Calculated properties

With PBEsol+D3(BJ), we obtain for LaAgF4 [R-3m] a volume of 15.6 Å³/atom. With PBEsol, we obtain for Si3Ge2C7 [Cm] a volume of 11.2 Å³/atom. With PBE, we obtain for Cu6In3Al2GaO12 [P-31m] a volume of 12.4 Å³/atom. Calculations on Ag2TaNbO6 [R3] with WC yield a volume of 12.0 Å³/atom. With PBEsol, we obtain for Cd3F2Br3Cl [Fmm2] a volume of 28.8 Å³/atom. Calculations on KSn3P3 [Pnma] with PET-OMAD-S (machine-learned potential) yield a volume of 26.3 Å³/atom. With PET-OMAD-S (machine-learned potential), we obtain for SnPbSi2Ge4 [Cm] a volume of 25.2 Å³/atom. With PBE, we obtain for wurtzite indium monoantimonide a volume of 36.5 Å³/atom. Experimentally, InSb (F-43m) has a volume of 33.98 Å³/atom (diffraction). With r2SCAN, we obtain for Ti2TaPd3SiGe2 [Pm] a volume of 15.4 Å³/atom. Calculations on Hg3SnS4 [Cmmm] with PBE yield a volume of 22.5 Å³/atom. Calculations on Ca3NSb [Pm-3m] with r2SCAN yield a volume of 23.0 Å³/atom. Measurements on Ca3NSb (Pm-3m) find a volume of 22.87 Å³/atom (diffraction). Calculations on ordered Zr0.5Ti0.5O2 [P2_1] with PBE+U yield a volume of 11.1 Å³/atom. With PBEsol, we obtain for titanium(III) nitride (TiN) a volume of 9.3 Å³/atom. Experiment gives it a volume of 9.51 Å³/atom (diffraction). With SCAN, we obtain for germanium (Ge) a volume of 22.8 Å³/atom. Measurements on it find a volume of 22.64 Å³/atom (298 K, diffraction). With PBE, we obtain for Ni12Ge2AlSi [I4/mmm] a volume of 11.3 Å³/atom. Calculations on Pt3Se4Te2 [P3m1] with PBE+D3(BJ) yield a volume of 21.0 Å³/atom. With r2SCAN, we obtain for TaNbO5 [Pmc2_1] a volume of 17.3 Å³/atom. With revPBE, we obtain for γ-trigermanium tetranitride a volume of 10.4 Å³/atom. With PBE, we obtain for elemental silicon (Si) a volume of 20.4 Å³/atom. Experiment gives it a volume of 20.02 Å³/atom (diffraction). With RPBE, we obtain for hcp elemental lithium a volume of 20.6 Å³/atom. In the lab, it shows a volume of 21.34 Å³/atom (78 K, diffraction). With PBE, we obtain for Si4CSn3 [Pmm2] a volume of 22.4 Å³/atom. With MACE-MPA-0 (machine-learned potential), we obtain for cubic sodium tetraselenoantimonate a volume of 27.3 Å³/atom. In experiments on it, the volume is 26.38 Å³/atom (diffraction). Calculations on Y2TaNbO8 [Immm] with AM05 yield a volume of 13.2 Å³/atom. Calculations on InGaAsSb [Pmm2] with PET-MAD-S 1.6 (machine-learned potential) yield a volume of 28.6 Å³/atom. With PBE, we obtain for Ba2CaNSb [P4/mmm] a volume of 30.5 Å³/atom. Calculations on PbAs2O6 [P-31m] with MACE-MPA-0 (machine-learned potential) yield a volume of 13.3 Å³/atom. With PBEsol, we obtain for ferroelectric lithium metaniobate [R3c] a volume of 10.6 Å³/atom. Measurements on it find a volume of 10.62 Å³/atom (diffraction). Calculations on BaPbH6 [R-3m] with PET-OMat-S (machine-learned potential) yield a volume of 14.1 Å³/atom. Calculations on Cs2MgCdBr6 [P-3m1] with r2SCAN yield a volume of 34.2 Å³/atom. Calculations on TlInGeCl3I3 [R3m] with PBE yield a volume of 36.9 Å³/atom. Calculations on ordered Ta1.5Nb0.5O5 [Pm] with PBEsol yield a volume of 17.4 Å³/atom. Calculations on PdAu [R-3m] with LDA yield a volume of 15.4 Å³/atom.